{"formula": "tetragonal Cr2P", "sg": "I4_1/amd", "xc": "revPBE", "remark": "doubtful: the average over energy may be far from the value at the Fermi level itself, and can even change the other way", "density of states within about 0.2 eV of the Fermi level [states/eV per atom]": 1.313}
{"formula": "tetragonal PbSeSn4Te4", "sg": "I4mm", "xc": "DFT-PBE", "calculated band gap [eV]": 0.20}
{"formula": "face-centered cubic Au", "case": "under 8 GPa", "measured": "Au (Fm-3m) at ambient pressure: volume 16.88 Å³/atom (293 K, diffraction)", "xc": "MACE-MPA-0 (machine-learned potential)", "volume [Å³/atom]": 17.2}
{"formula": "body-centered cubic Na", "xc": "DFT-PBE", "density of states within about 0.2 eV of the Fermi level [states/eV per atom]": 0.468, "mean Fermi velocity [10⁵ m/s]": 10.50}
{"formula": "tetragonal Cu2O4Zn", "sg": "I4_1/amd", "xc": "DFT-r2SCAN", "formation energy [eV/atom]": -0.89}
{"formula": "orthorhombic BiPZn3", "sg": "Pmm2", "xc": "DFT-PBE", "calculated band gap [eV]": 0.00}
{"formula": "SSeV", "case": "ultrathin sheet, -1% equibiaxial in-plane strain", "xc": "PW91", "remark": "doubtful: the gap is so narrow that the bands may be crossed or inverted", "calculated band gap [eV]": 0.07}
{"formula": "tetragonal BiInN4Sc2", "sg": "P4/mmm", "case": "in the unit cell of YSc2InN4", "xc": "DFT-PBEsol", "density of states within about 0.2 eV of the Fermi level [states/eV per atom]": 0.140, "shear modulus (Hill average) [GPa]": 109.1, "Young's modulus (Hill average) [GPa]": 278.5, "elastic constant C11 [GPa]": 391.0, "elastic constant C12 [GPa]": 113.4, "elastic constant C13 [GPa]": 118.9}
{"formula": "BaPbTi2O6", "sg": "Pmm2", "xc": "SevenNet-0 (machine-learned potential)", "formation energy [eV/atom]": -2.75}
{"formula": "HfSe4Ta", "case": "ultrathin sheet, -1.5% equibiaxial in-plane strain", "xc": "DFT-PBE", "mean distance to the nearest neighbour [Å]": 2.620, "height between the outermost atoms [Å]": 3.303, "shortest distance from Hf to its first shell of neighbours [Å]": 2.659, "longest distance from Hf to its first shell of neighbours [Å]": 2.662}
{"formula": "trigonal AlAsN2", "sg": "P3m1", "case": "in the unit cell of InAlN2", "xc": "RPBE", "density of states within about 0.2 eV of the Fermi level [states/eV per atom]": 0.251}
{"formula": "La3Si2F", "sg": "P-4m2", "xc": "DFT-PBEsol", "formation energy [eV/atom]": -1.15}
{"formula": "monoclinic CNTh", "sg": "C2/m", "case": "ε_biax = -2% in the (100) plane", "xc": "SevenNet-l3i5 (machine-learned potential)", "volume [Å³/atom]": 16.6}
{"formula": "CaHfTa2O8", "sg": "P2", "xc": "DFT-PBE", "calculated band gap [eV]": 4.06}
{"formula": "trigonal Bi4GeTe7", "sg": "P-3m1", "case": "ε_biax = +3% in the (0001) plane", "xc": "rev-vdW-DF2", "energy relative to the unstrained cell [meV/atom]": 11.19, "mean in-plane stress, positive in tension [GPa]": 1.758}
{"formula": "rhombohedral BrCuO2Pb2", "sg": "R-3m", "xc": "PBE+U", "electron effective mass [m_e]": 0.56}
{"formula": "tetragonal ordered Ge0.5Sn0.5O", "sg": "P4mm", "xc": "DFT (LDA)", "volume [Å³/atom]": 15.1}
{"formula": "cubic PbTe", "sg": "Fm-3m", "measured": "volume 29.18 Å³/atom (diffraction)", "xc": "DFT-r2SCAN", "volume [Å³/atom]": 34.9}
{"formula": "tetragonal Ge4PbSi3", "sg": "P-4m2", "xc": "MACE-MPA-0 (machine-learned potential)", "bulk modulus [GPa]": 57}
{"formula": "SnSi2O6", "sg": "C222", "case": "-0.8% biaxial strain in the (001) plane", "xc": "DFT-PBEsol", "lattice constant a [Å]": 5.175, "lattice constant b [Å]": 9.477, "lattice constant c [Å]": 5.936, "density [g/cm³]": 3.090, "mean distance to the nearest neighbour [Å]": 1.652, "shortest distance from Sn to its first shell of neighbours [Å]": 1.927}
{"formula": "TaPdGe", "sg": "P4/nmm", "xc": "DFT-PBE", "volume [Å³/atom]": 17.2}
{"formula": "tetragonal Ge2PbSn", "sg": "P-4m2", "xc": "PW91", "remark": "doubtful", "density of states within about 0.2 eV of the Fermi level [states/eV per atom]": 0.095}
{"formula": "trigonal HfN3Zr2", "sg": "P-3m1", "xc": "DFT-PBEsol", "density [g/cm³]": 9.582, "mean distance to the nearest neighbour [Å]": 2.253, "lattice constant a [Å]": 3.203, "lattice constant c [Å]": 7.859, "mean distance from the Zr site to its 6 nearest neighbours [Å]": 2.277}
{"formula": "hexagonal GaInO3", "sg": "P6_3/mmc", "case": "+1.5% [0001] uniaxial strain, lateral dimensions fixed", "xc": "DFT-PBEsol", "static dielectric constant": 13.1}
{"formula": "monoclinic Mo4S5SeTe2", "sg": "Cm", "case": "ε_biax = +0.75% in the (100) plane", "xc": "PBE0@PBE", "calculated smallest direct gap [eV]": 1.807}
{"formula": "trigonal Fe5Ni", "sg": "P-3m1", "xc": "DFT-PBE", "formation energy [eV/atom]": 0.10}
{"formula": "hexagonal ordered Ge0.5Si0.5C", "sg": "P-6m2", "xc": "PBEsol+D3(BJ)-ATM", "hole mass (harmonic mean over directions) [m_e]": 0.496}
{"formula": "orthorhombic LaLuO3", "xc": "DFT-PBE", "electron effective mass [m_e]": 2.27}
{"formula": "monoclinic Li2NbO6Ta", "sg": "C2", "case": "+2% [010] uniaxial strain", "xc": "DFT-PBEsol", "lattice constant a [Å]": 5.004, "lattice constant b [Å]": 9.787, "lattice constant c [Å]": 5.043, "density [g/cm³]": 5.263, "mean distance to the nearest neighbour [Å]": 1.974, "shortest distance from Nb to its first shell of neighbours [Å]": 1.942}
{"formula": "trigonal Ga2In2SSe3", "sg": "P3m1", "xc": "DFT-HSE06", "calculated smallest direct gap [eV]": 1.179}
{"formula": "rhombohedral AgCl2In", "sg": "R-3m", "xc": "PET-MAD-S 1.6 (machine-learned potential)", "remark": "without LO-TO splitting", "highest zone-center phonon [cm-1]": 177}
{"formula": "NbN", "sg": "Fm-3m", "measured": "volume 10.57 Å³/atom (diffraction)", "xc": "DFT-PBE", "volume [Å³/atom]": 10.8}